DFT results

ordered AgIn<sub>0.5</sub>Al<sub>0.5</sub>Te<sub>2</sub> in #82; r2SCAN+rVV10; shear modulus 15 GPa; Young's modulus 41 GPa
VCr<sub>2</sub>C<sub>2</sub> in #63; PBEsol; bulk modulus 316 GPa
cadmium thiogallate (CdGa<sub>2</sub>S<sub>4</sub>); r2SCAN+U; volume 23 Å³ per atom [measured: volume 22.37 Å³/atom (diffraction)]
ordered FeGa<sub>0.25</sub>Al<sub>0.75</sub> in #47; r²SCAN; volume 13 Å³ per atom
rubidium hexachlorotechnetate(IV) in #225; derived from the RPA on the spins' coupling (on r2SCAN+U's orbitals); lead of the best antiparallel order over parallel spins by the RPA 5 meV per magnetic atom
Co2TaAl in Fm-3m; r2SCAN+DMFT at 600 K with a fixed double counting; magnetic ions' share of the states at the poorer edge of the gap by DMFT, taken as 0 if there is no gap or a wide band sets it 0.00 %
Pb<sub>4</sub>Hf<sub>3</sub>TeO<sub>13</sub> in #160; r²SCAN; net magnetic moment 0.0 μB per atom
Ca<sub>5</sub>Zn<sub>3</sub> in #140; r²SCAN; shear modulus 10 GPa; Young's modulus 27 GPa
ZrFe<sub>6</sub>Sn<sub>6</sub> in #191; r²SCAN; largest atomic moment 2.71 μB; magnetisation 0.00 T; size of the spin polarisation at Fermi level 0.00 %; lead of parallel spins over the best other order -8 meV per magnetic atom
RbAgTe in #194; the RPA on a second structure type (on r2SCAN's orbitals); relative energy of the half-Heusler form by the RPA 252 meV per atom; absolute RPA energy difference from the half-Heusler form 252 meV per atom
Rh<sub>2</sub>CuZn<sub>3</sub> in #65, (131) slab; r²SCAN; work function 4.6 eV
LuIn in #123; r²SCAN; volume 25 Å³ per atom
Fe5Co4 in I4/mmm; PBEsol+DMFT at 600 K with a fixed double counting; magnetic ions' share of the states at the poorer edge of the gap by DMFT, taken as 0 if there is no gap or a wide band sets it 0.00 %; mean lasting moment of the Fe atoms by DMFT 2.13 μB
NaCaYCdF<sub>8</sub> in #119; r²SCAN; volume 13 Å³ per atom
cadmium hexafluorozirconate in #225, (100) slab; r²SCAN; surface energy 0.3 J/m²
Ti<sub>2</sub>AsH in #63; r²SCAN; density 5.59 g/cm³; energy above competing phases 2 meV/atom; cohesive energy 4.48 eV/atom; states at Fermi level 0.31 per eV per atom
Rb2AsCl5 in P21/c, (10-1) surface; r2SCAN+rVV10; surface energy 0.2 J/m²
As2TeSe2 in P21/c; r2SCAN+rVV10; formation energy -0.1 eV per atom
GaVO4 in P-1; r²SCAN; volume 10 Å³ per atom
WC-type vanadium nitride; r²SCAN; bulk modulus 358 GPa [measured: VN (B1, Fm-3m): bulk modulus 268 GPa (film on MgO substrate)]
Heusler Ni<sub>2</sub>MnSb; r²SCAN; formation energy -0.2 eV per atom
SrIr<sub>4</sub>B<sub>4</sub> in #86; PBEsol; density 12.94 g/cm³; energy above competing phases -25 meV/atom; states at Fermi level 0.53 per eV per atom
monoclinic LiYO<sub>2</sub> in #14; HSE06; volume 13 Å³ per atom [measured: volume 12.87 Å³/atom (diffraction)]
BiSb in R3m; r2SCAN+rVV10; formation energy 0.0 eV per atom